Computed values

chalcopyrite MgSiAs₂ in I4̄2d, (110) facet, 8.4 Å thick by revPBE+D3(BJ) → calculated smallest direct gap 0.935 eV; vs measured: bulk MgSiAs2 (I-42d): band gap 1.83 eV
RuCoSi2 in P21 by r2SCAN meta-GGA → net magnetic moment 0.25 μB/atom
N5 Nb4 Ta1 in P6̄m2 by rev-vdW-DF2 → density of states within about 0.4 eV of the Fermi level 0.149 states/eV per atom
Nb1 Ti5 in Cm by r2SCAN meta-GGA → volume 17.4 Å³/atom
Ga1 Se8 Ta4 in F4̄3m by DFT (PBE) (remark: doubtful: it includes the strain energy of another functional's geometry) → formation energy -0.75 eV/atom
Cu2 O4 Si1 in I4₁/amd by vdW-DF-cx (remark: doubtful) → volume 10.2 Å³/atom
Al2 Ga1 Sb3 in Imm2, (100) facet, 8.7 Å thick by LAK → calculated smallest direct gap 1.115 eV
Cr1 Mo7 N8 in Cm by DFT (PBE) → lattice constant a 9.917 Å, lattice constant b 5.716 Å, lattice constant c 5.598 Å